Calculated properties

With MACE-MPA-0 (machine-learned potential), we obtain for Mg6HgTe7 (space group I-4m2, tetragonal) a formation energy of -0.80 eV/atom. Calculations on AgAu6Ta (space group C2/m, monoclinic) with SevenNet-l3i5 (machine-learned potential) yield a bulk modulus of 151 GPa. Calculations on 51R-silicon carbide with DFT-PBEsol yield a formation energy of -0.27 eV/atom. As measured, SiC (phase not stated) has a formation enthalpy of -65.3 kJ/mol (298 K, marked uncertain). With DFT-r2SCAN, we obtain for SnCs2ClBr5 (space group I4mm, tetragonal) a volume of 36.0 Å³/atom. With DFT (LDA), we obtain for Rh6CoTa (space group P4/mmm, tetragonal) a calculated band gap of 0.00 eV. Calculations on PtRbO6I (space group P312, trigonal) with DFT-PBEsol (remark: doubtful) yield an electron effective mass of 1.17 m_e. Calculations on Sn2CoFeLa6 (space group I4mm, tetragonal) (uniaxially strained by -1% along [100]) with DFT-PBEsol yield a lattice constant c of 10.41 Å, a density of 7.083 g/cm³, a mean distance to the nearest neighbour of 2.782 Å, a shortest distance from Co to its first shell of neighbours of 2.598 Å, a longest distance from Co to its first shell of neighbours of 2.618 Å and a mean transverse strain of 0.283 %. Calculations on TaZr4C5 (space group I4/m, tetragonal) with DFT-r2SCAN yield a lattice constant a of 7.359 Å, a lattice constant c of 4.655 Å, a density of 7.982 g/cm³ and a mean distance to the nearest neighbour of 2.295 Å. With DFT-HSE06, we obtain for Al3Ni2Ir3Ti2 (space group P4mm, tetragonal) a density of states within about 0.2 eV of the Fermi level of 0.362 states/eV per atom. With MACE-MPA-0 (machine-learned potential), we obtain for YSc4N5 (space group I4/m, tetragonal) a bulk modulus of 177 GPa. With PET-MAD-S 1.6 (machine-learned potential), we obtain for ZnPb2Mg2Se5 (space group Imm2, orthorhombic) a volume of 30.3 Å³/atom. With DFT-r2SCAN, we obtain for B6P3BiSb2 (space group P3m1, trigonal) a bulk modulus of 122 GPa. Calculations on Cd2RbCsSbAs (space group Amm2, orthorhombic) with DFT-PBEsol yield a density of states within about 0.4 eV of the Fermi level of 0.092 states/eV per atom and an energy relative to the Imm2 order of -3.331 meV/atom. With DFT-PBEsol, we obtain for Zn2NiO4 (space group Imma, orthorhombic) (-0.75% (010) biaxial strain) a calculated band gap of 0.00 eV. Calculations on IrV5 (space group Cmmm, orthorhombic) (under 8 GPa) with DFT-r2SCAN yield a lattice constant a of 4.255 Å, a lattice constant b of 12.40 Å, a lattice constant c of 2.927 Å, a density of 9.611 g/cm³, a mean distance to the nearest neighbour of 2.515 Å and a shortest distance from Ir to its first shell of neighbours of 2.576 Å. Calculations on NpCs2I6 (space group Fm-3m, cubic) with DFT-r2SCAN (remark: doubtful; without LO-TO splitting) yield a highest zone-center phonon of 148 cm-1. With PBEsol+SOC, we obtain for Mn4LaCaGe4 (space group P4/mmm, tetragonal) a density of states within about 0.2 eV of the Fermi level of 0.692 states/eV per atom, a largest spin moment on one atom of 2.104 μB and a largest orbital moment on one atom, in size of 0.024 μB. Calculations on A15 CoV3 (+3% uniaxial deformation along [110], cell otherwise fixed) with DFT-HSE06 (remark: doubtful: the average over energy may be far from the value at the Fermi level itself, and can even change the other way) yield a density of states within about 0.2 eV of the Fermi level of 0.349 states/eV per atom. With PET-MAD-S 1.6 (machine-learned potential), we obtain for Zn6AgV (space group P4/mmm, tetragonal) (remark: doubtful: it relaxed to a cell whose proportions differ from the given one's by over 8%) a formation energy of -0.02 eV/atom. Calculations on GaSc3Y2N6 (space group Pm, monoclinic) with DFT-PBEsol yield a volume of 12.0 Å³/atom. Calculations on strontium hydride fluoride (space group P4/nmm, tetragonal) with TPSS yield a calculated band gap of 3.43 eV. Calculations on NpO2F2 (space group R-3m) (+3% uniaxial strain along [11-20]) with HISS yield a largest spin moment on one atom of 0.822 μB. Calculations on NiCoCe2N (space group P4/mmm, tetragonal) with WC yield a density of states within about 0.2 eV of the Fermi level of 2.062 states/eV per atom, a spin polarisation near the Fermi level of 3.85 % and a largest spin moment on one atom of 0.525 μB. With vdW-DF2, we obtain for SnPb4S5 (space group R-3m, rhombohedral) (shear strain of +4.5% between the [11-20] and [1-100] directions) a calculated band gap of 0.17 eV. In the lab, unstrained Pb0.8Sn0.2S (alloy, Pnma) shows a band gap of 1.22 eV (295 K, diffuse reflectance). With DFT-PBEsol, we obtain for LuGaO3 (space group P63/mmc) a formation energy of -2.80 eV/atom. Calculations on Nb4Zr (space group C2/m, monoclinic) with PET-OMAD-S (machine-learned potential) yield a shear modulus (Hill average) of 17.83 GPa, a Young's modulus (Hill average) of 51.13 GPa, a Poisson's ratio (Hill average) of 0.434, a longitudinal speed of sound in a polycrystal of 4.255 km/s, a transverse speed of sound in a polycrystal of 1.456 km/s and an elastic Debye temperature of 187.1 K. Calculations on Ag3CrSe4 (space group P-43m, cubic) with TASK yield a magnetic moment of 0.13 μB/atom. With SevenNet-0 (machine-learned potential), we obtain for nickel tungstate (space group P2/c, monoclinic) ((010)-plane biaxial strain: +2%, cell clamped out of plane) an energy relative to the unstrained cell of 8.369 meV/atom and a mean in-plane stress, positive in tension of 5.817 GPa. Calculations on Cu2NiTaTi (space group P4/nmm, tetragonal) (-2.4% (110) biaxial strain) with EAM (force field) (remark: doubtful: it relaxed to a cell whose proportions differ from the given one's by over 8%) yield an energy relative to the unstrained cell of 13.15 meV/atom and a mean in-plane stress, positive in tension of -6.573 GPa. With DFT-r2SCAN, we obtain for BaSrTi2O6 (space group Fm-3m) an electron effective mass of 0.62 m_e. With MACE-MPA-0 (machine-learned potential), we obtain for CoNiCu (space group I4mm) a formation energy of 0.06 eV/atom. With GW (G₀W₀@r2SCAN), we obtain for SnCuCl3 (space group Pm, monoclinic) a calculated smallest direct gap of 2.981 eV.